## Ba2Ni2Hg (Cmmm)
r2SCAN results
V/N: 27.4 Å3/atom

## ZnInGaO4 (No. 160)
HSE06+D3 results
V/N: 11.4 Å3/atom

## LaZnSbO (No. 129)
HSE06 results
V/N: 21.5 Å3/atom

## TlAsO3 (No. 148)
rev-vdW-DF2 results
V/N: 16.6 Å3/atom

## Ag7Cr8Hf8SnS32 (No. 42)
r2SCAN results
V/N: 20.7 Å3/atom

## AgIn7Nb8F48 (No. 148)
r2SCAN results
V/N: 18.8 Å3/atom

## Ge3TeS2 (No. 12)
r²SCAN+rVV10 results
V/N: 24.1 Å3/atom

## Sc10Te19 (No. 86)
r²SCAN+rVV10 results
V/N: 26.2 Å3/atom

## Sr3Pt2Zn3 (No. 63)
r2SCAN results
V/N: 24.6 Å3/atom

## Nb3Ir (Pm-3n)
r2SCAN results
V/N: 17.1 Å3/atom
observed: volume = 16.92 Å³/atom (diffraction)

## Mg2TeI2 (No. 166)
HSE06+D3 results
V/N: 29.1 Å3/atom

## La3AgSnSe7 (No. 173)
r²SCAN+rVV10 results
V/N: 26.5 Å3/atom

## Ni3IrSi4 (No. 6)
r2SCAN results
V/N: 12.6 Å3/atom

## Gd(CN2)F (No. 63)
r2SCAN results
V/N: 12.1 Å3/atom

## Mg7CdAl16Ge8N32 (No. 121)
r²SCANh results
V/N: 11.0 Å3/atom

## Sc4Te5 (No. 87)
r²SCAN+rVV10 results
V/N: 27.3 Å3/atom

## Ta4WGeB2 (No. 140)
r2SCAN results
V/N: 13.9 Å3/atom

## Ga4SnSb2Te (I-42m)
r2SCAN results
V/N: 29.4 Å3/atom

## Ta4AlC3 (No. 194)
r2SCAN results
V/N: 12.8 Å3/atom
observed: volume = 12.64 Å³/atom (293 K, diffraction)

## Hf2Se3 (Cc)
r²SCAN+rVV10 results
V/N: 22.2 Å3/atom

## Zr2Zn (No. 139)
r2SCAN results
V/N: 20.4 Å3/atom

## Ho8CoCu8Pb7 (No. 42)
r2SCAN results
V/N: 21.5 Å3/atom

## CdZn4Se4S (Imm2)
r²SCAN+rVV10 results
V/N: 22.9 Å3/atom

## ZrTi2O6 (P-31m)
r2SCAN results
V/N: 11.1 Å3/atom